[HSE06@PBE] MgS2 (space group R-3m), [0001]–[1-100] shear strain: +4.5%: calculated minimum direct energy gap = 2.134 eV
[DFT (PBE)] hafnium diselenide (HfSe2), 2D sheet, uniaxial strain εyy = +2.4%, y in-plane and ⊥ shortest lattice vector: calculated minimum direct energy gap = 1.239 eV
[HSE06@PBE] moganite (silica), +1% [001] uniaxial strain: calculated minimum direct energy gap = 7.949 eV [experiment: unstrained SiO2 (P42/mnm): optical gap = 8.75 eV (single crystal, 290 K, optical absorption threshold)]
[DFT (PBE)] ordered PbS0.5Se0.5, 2D sheet: calculated minimum direct energy gap = 1.439 eV
[r2SCAN+D3(BJ)] trigonal tellurium (space group P3_121), under biaxial strain of -1.6% in the (0001) plane: calculated minimum direct energy gap = 0.194 eV [experiment: unstrained Te (hexagonal, P3121): band gap = 0.33 eV]
[GW (G₀W₀@PBE)] ordered InSe0.5S0.5 (space group P-3m1): calculated minimum direct energy gap = 1.219 eV
[r2SCAN meta-GGA] Pb4SSe2Te (space group P3m1), in the unit cell of Hg4SSe2Te (remark: doubtful: the gap is so narrow that the bands may be crossed or inverted): calculated minimum direct energy gap = 0.209 eV
[PBE0] ZrSnSe4 (space group P-3m1), under biaxial strain of +2% in the (0001) plane: calculated minimum direct energy gap = 2.436 eV
[HSE06@PBE] AlBNAs (space group P-6m2): calculated minimum direct energy gap = 1.305 eV
[DFT (PBE)] bismuth tantalate (BiTaO4) (space group I4_1/a), in the unit cell of BiVO4: calculated minimum direct energy gap = 3.430 eV [experiment: unstrained BiTaO4 (P-1): band gap = 2.77 eV (powder, UV-visible diffuse reflectance)]
[DFT-LDA] Lu2YAl3O9 (space group Cmmm): calculated minimum direct energy gap = 3.512 eV
[PBE0@PBE] wurtzite gallium nitride (space group P6_3mc): calculated minimum direct energy gap = 3.607 eV [experiment: band gap = 3.39 eV (bulk)]
[HSE06@PBE] NaLiNb2O6 (space group R3), under biaxial strain of +2% in the (11-20) plane: calculated minimum direct energy gap = 4.963 eV
[HSE06+D3(BJ)] LaNbO4 (space group P-4m2), on the lattice of YNbO4: calculated minimum direct energy gap = 2.672 eV [experiment: unstrained LaNbO4 (monoclinic fergusonite, C2/c): band gap = 4.35 eV (powder, UV-vis diffuse reflectance)]
[HSE06@PBE] WMoS2Te2, 2D sheet: calculated minimum direct energy gap = 1.695 eV
[PBE0@PBE] K2SeO (space group P6_3mc), +0.8% [0001] uniaxial strain: calculated minimum direct energy gap = 2.925 eV
[HSE06@PBE] TlTaO4 (space group Cmc2_1): calculated minimum direct energy gap = 2.095 eV
[GLLB-SC] sinoite (disilicon dinitride oxide), +2.4% [100] uniaxial strain: calculated minimum direct energy gap = 7.875 eV
[LAK] BiInSe2Te (space group R3m): calculated minimum direct energy gap = 0.880 eV
[HSE06@PBE] CdSnPbBr6 (space group P312), at a pressure of 8 GPa: calculated minimum direct energy gap = 1.721 eV
[DFT (PBEsol)] Pb2SnTiO6 (space group P4/mmm), at a pressure of 6 GPa: calculated minimum direct energy gap = 2.381 eV
[DFT (PBEsol)] ordered Ge0.625Si0.375 (space group Pmm2), +1.5% [100] uniaxial strain: calculated minimum direct energy gap = 0.388 eV
[HSE06@PBE] KLiTa2O6 (space group R3), +1.2% biaxial strain in the (0001) plane: calculated minimum direct energy gap = 4.452 eV
[DFT (PBEsol)] In3Se2S, 2D sheet, +1% in-plane biaxial strain: calculated minimum direct energy gap = 1.615 eV